Sn4SeTe3 (P4/mmm), -1.5% biaxial strain in the (001) plane / PBEsol (remark: doubtful) / energy relative to the unstrained cell 6.470 meV/atom
wurtzite SiGe (P6₃mc), +3% biaxial strain in the (0001) plane, other dimensions held / PET-OMat-S (machine-learned potential) (remark: without LO-TO splitting) / highest zone-center phonon 377 cm-1 [measured: Si0.5Ge0.5 (diamond-type random alloy, Fd-3m): highest zone-centre phonon = 490 cm⁻¹ (film, 300 K, Raman scattering)]
hexagonal Mg₂Bi (P-6m2) / LDA (remark: without LO-TO splitting) / highest zone-center phonon 225 cm-1
trigonal TaNbC (P3m1) / PBEsol (remark: doubtful) / Drude plasma energy (along c) 3.186 eV
orthorhombic W₂O₅ (tungsten pentoxide) (Cmmm), +1% biaxial strain in the (001) plane, other dimensions held / rev-vdW-DF2 / mean distance to the nearest neighbour 1.925 Å / shortest distance from O to its first shell of neighbours 1.887 Å / longest distance from O to its first shell of neighbours 2.192 Å
hexagonal WSiC₂ (P6₃mc) / LDA / lattice constant a 3.068 Å / lattice constant c 11.12 Å / density 8.650 g/cm³ / mean distance to the nearest neighbour 1.915 Å
monoclinic GeSi₆C (Cm) / GFN1-xTB (tight binding) / volume 19.1 Å³/atom
tetragonal SrFeCO₂ (P4/mmm), -4.5% uniaxial strain along [001] / SevenNet-0 (machine-learned potential) / energy relative to the unstrained cell 38.79 meV/atom / uniaxial stress, positive in tension -26.16 GPa
orthorhombic GeSi₂O₆ (C222), -0.5% uniaxial strain along [100] / MACE-MPA-0 (machine-learned potential) / volume 14.8 Å³/atom
tetragonal AlIn₂P₂As (I-4m2) / PBEsol (remark: without LO-TO splitting) / highest zone-center phonon 395 cm-1
trigonal InGaN₂ (P3m1), +1.5% biaxial strain in the (0001) plane / GW (G0W0@PBE) / calculated smallest direct gap 1.077 eV [measured: In0.5Ga0.5N (alloy, wurtzite, P63mc): band gap = 1.75 eV (film, 295 K, optical absorption)]
monoclinic AgAlB₄C₄ (P2/m), -1% uniaxial strain along [001] / PET-OMAD-S (machine-learned potential) / volume 9.4 Å³/atom
orthorhombic Ag₂InVF₇ (Imma) / PBE+U / magnetic moment 0.25 μB/atom
NbNi3 (Pm-3m) / SCAN / calculated band gap 0.00 eV
B20 manganese monosilicide (P2₁3) / LDA / formation energy -0.57 eV/atom [measured: formation enthalpy = -58.8 kJ/mol (298 K)]
NiSi2 (Fm-3m) / PBEsol / density of states within about 0.2 eV of the Fermi level 0.297 states/eV per atom / mean Fermi velocity 6.581 10⁵ m/s